Sb8Te3S9, nanosheet; PBE+D3 (remark: doubtful); hole effective mass (harmonic mean over directions) 0.788 m_0
Al12P10SbAs [Amm2]; LDA (remark: doubtful: it includes the strain energy of another functional's geometry); mixing energy relative to Al6P5As and Al6P5Sb in the Pmm2 structure 1.411 meV per atom
K2AlF5 [P4/mmm]; PBE; average volume per atom 16.8 A^3/atom [observed: volume = 16.45 Å³/atom (diffraction)]
In9Al2GaAs12 [Cm]; PBE; formation energy -0.27 eV per atom
BaSeS3 [P21/m], (001) slab, film thickness 13.6 Å; PBE+D3 (remark: doubtful: it includes the strain energy of another functional's geometry); specific surface energy 0.28 J m⁻²
BaZnO2 [P3121]; PBE0@PBE; calculated band gap 4.60 eV
WC-type TaC [P-6m2], (11-20) surface, 7.6 Å film; LDA (remark: doubtful: it includes the strain energy of another functional's geometry); specific surface energy 2.94 J m⁻² [observed: TaC (phase not stated): mean surface energy = 1.29 J/m² (1373 K)]
Al2S3 [R-3c], (10-10) slab, film thickness 3.5 Å; PBEsol; electron affinity (EA) 3.42 eV